DFT results

At the r2SCAN+SOC level, Nb3N (P-6m2) shows a DOS within ~0.2 eV of EF of 0.707 states/eV per atom and a ⟨vF⟩ of 4.018 10⁵ m/s.
According to HSE06, MgSc2InN (P4/mmm) has a DOS within ~0.2 eV of EF of 0.087 states/eV per atom.
At the PBEsol level, V4C3 (Cmmm) shows a DOS within ~0.2 eV of EF of 0.580 states/eV per atom, a Hill shear modulus of 173.8 GPa, an isotropic Young's modulus in the Voigt–Reuss–Hill (VRH) scheme of 426.8 GPa, a ν_VRH of 0.228, a vL (polycrystal) of 9.156 km s⁻¹ and a polycrystalline shear wave velocity of 5.438 km s⁻¹.
At the r2SCAN-L level, Ru2Pt (I4/mmm) shows a DOS within ~0.2 eV of EF of 0.900 states/eV per atom and a ⟨vF⟩ of 5.331 10⁵ m/s.
According to N12, Be2Au (Fd-3m) (at the lattice parameters of Be2Cu) has a DOS within ~0.2 eV of EF of 0.105 states/eV per atom, a direction-averaged ωp of 5.890 eV and a direction-averaged ρλ of 15.69 10⁻¹⁶ Ω m².
According to HISS, Y2BiO2 (I4/mmm) (uniaxial [100] strain of +4.5%) has a DOS within ~0.2 eV of EF of 0.114 states/eV per atom and a uniaxial stress σ (positive in tension) of 4.552 GPa.
According to PBEsol, WPt2Cu (P4/mmm) (+1.5% biaxial strain in the (100) plane, other dimensions held) has a DOS within ~0.2 eV of EF of 0.473 states/eV per atom, a ⟨vF⟩ of 5.427 10⁵ m/s, a strain energy of 11.22 meV per atom and a half-trace of the in-plane stress tensor (compression negative) of 8.073 GPa.
According to MVS, Ir2Al3 (P-3m1) has a DOS within ~0.2 eV of EF of 0.491 states/eV per atom.
According to WC, ScRh2PtB (P4/mmm) has a DOS within ~0.2 eV of EF of 0.061 states/eV per atom.
At the HSE06 level, Nb2TaC3 (Immm) shows a DOS within ~0.2 eV of EF of 0.265 states/eV per atom.
At the mTASK level, SiP (silicon phosphide) (P63mc) shows a DOS within ~0.2 eV of EF of 0.258 states/eV per atom and a ⟨vF⟩ of 8.591 10⁵ m/s.
According to PBEsol+SOC, FePdCu2 (P4mm) has a DOS within ~0.2 eV of EF of 0.637 states/eV per atom, a highest spin magnetic moment among all atomic sites of 2.779 Bohr magnetons and a maximum magnitude of the site-projected orbital moment of 0.077 Bohr magnetons.
According to r2SCAN, AlB2-type VB2 (P6/mmm) has a DOS within ~0.2 eV of EF of 0.383 states/eV per atom and a ⟨vF⟩ of 5.099 10⁵ m/s.
According to HSEsol, HfZr2Se3Te3 (P3m1) (under an applied pressure of 1.5 GPa) has a DOS within ~0.2 eV of EF of 0.143 states/eV per atom.
At the OFR2 level, FeAu3 (I4/mmm) shows a DOS within ~0.2 eV of EF of 0.710 states/eV per atom, a ⟨vF⟩ of 4.195 10⁵ m/s, a spin polarization around the Fermi energy of -60.55 % and a highest spin magnetic moment among all atomic sites of 3.134 Bohr magnetons. When FeAu3 (alloy, Fm-3m) is measured, the ordered moment is 3 μB (for Fe, SQUID magnetometry).
At the PBEsol level, LaNi4In (F-43m) shows a DOS within ~0.2 eV of EF of 0.571 states/eV per atom, a Hill shear modulus of 44.86 GPa, an isotropic Young's modulus in the Voigt–Reuss–Hill (VRH) scheme of 121.3 GPa, a second-order elastic constant C11 of 182.2 GPa, a second-order elastic constant C12 of 113.9 GPa and a second-order elastic constant C44 of 53.86 GPa.
At the HSE06 level, ZrTiNbAu (P4mm) shows a DOS within ~0.2 eV of EF of 0.790 states/eV per atom.
At the rev-vdW-DF2 level, Zr3W3Ge2Si (P-62m) shows a DOS within ~0.2 eV of EF of 0.996 states/eV per atom.
At the HSE06 level, Zr2Ag3 (P4/nmm) (+1% (100) biaxial strain) shows a DOS within ~0.2 eV of EF of 0.489 states/eV per atom, a strain energy of 0.946 meV per atom and a half-trace of the in-plane stress tensor (compression negative) of 0.833 GPa.
At the HISS level, TiPdIn (Cmcm) shows a DOS within ~0.2 eV of EF of 0.346 states/eV per atom, a spin polarization around the Fermi energy of 14.81 % and a highest spin magnetic moment among all atomic sites of 0.872 Bohr magnetons.
At the r2SCAN+rVV10 level, AuNiSb2 (P-3m1) shows a DOS within ~0.2 eV of EF of 0.394 states/eV per atom, a ⟨vF⟩ of 7.407 10⁵ m/s, a direction-averaged ωp of 6.143 eV, a basal-plane Drude plasma energy ħω_p of 6.553 eV, an intraband plasma frequency ωp (E ∥ c) of 5.228 eV and a direction-averaged ρλ of 11.87 10⁻¹⁶ Ω m².
According to LDA, ZrCu2Zn (Fm-3m) has a DOS within ~0.2 eV of EF of 0.308 states/eV per atom and a ⟨vF⟩ of 5.746 10⁵ m/s.
According to LDA, half-Heusler MgPtSb has a DOS within ~0.2 eV of EF of 0.410 states/eV per atom and a ⟨vF⟩ of 8.104 10⁵ m/s.
According to rVV10, ScAlSi (I4/mmm) has a DOS within ~0.2 eV of EF of 0.436 states/eV per atom.